Computed values

Q: What does r²SCAN give for Na3Cr2H9 (P-3m1)?
A: The crystal density is 2.07 g/cc, the energy above the convex hull of competing phases is 3 meV per atom and the cohesive energy is 2.42 eV per atom.

Q: What does r²SCAN give for SrNi4P2 (P42/mnm)?
A: The volume is 13.5 Å^3/atom.

Q: What does r²SCAN with spin-orbit coupling give for trigonal CaAgI3 (P-3m1)?
A: The VB-edge spin splitting Δv from r2SCAN is 0.000 meV, the Rashba parameter at the VBM (r2SCAN) is 0.00 eV Å, the CBM spin splitting (r2SCAN) is 0.000 meV, the αR (CBM, r2SCAN) is 0.00 eV Å and the r2SCAN VBM valley splitting is 0.000 meV.

Task: estimate the r²SCAN+U result for triclinic K13Fe4O17 (P1).
Answer: computed direct band gap 0.52 eV

Q: What does r²SCAN give for Ba2NiFeO6 (R-3m)?
A: The formation energy from the elements is -2.11 eV per atom.

Task: estimate the G0W0@r²SCAN result for rhombohedral CsTlO2 (R-3m) (start: r²SCAN).
Answer: lowest direct QP gap from one-shot GW starting from r2SCAN 2.44 eV and ΔEg (direct minus fundamental, G0W0 from r²SCAN) 0.19 eV

Q: What does r²SCAN+rVV10 give for GaSiSe (R-3m)?
A: The formation energy from the elements is -0.43 eV per atom.

Q: What does GGA-PBE give for hexagonal BaPtSi (P-6m2)?
A: The net magnetization is 0.00 μB/atom.

Task: estimate the r²SCAN result for tetragonal SrRh2Zn2 (I4/mmm).
Answer: volume 18.9 Å^3/atom

Q: What does r²SCAN give for monoclinic Zr7Zn2Te2 (C2/m)?
A: The G-modulus is 49 GPa and the Young's modulus of elasticity is 127 GPa.

Task: estimate the r²SCAN result for KSbO3 (Pm-3m).
Answer: volume 12.4 Å^3/atom
Experimentally, KSbO3 (R-3) has a volume of 15.11 Å³/atom (diffraction).

Q: What does r²SCAN give for tetragonal YScCu2Sn (P4_2/mnm) (non-spin-polarized)?
A: The formation energy from the elements is -0.46 eV per atom.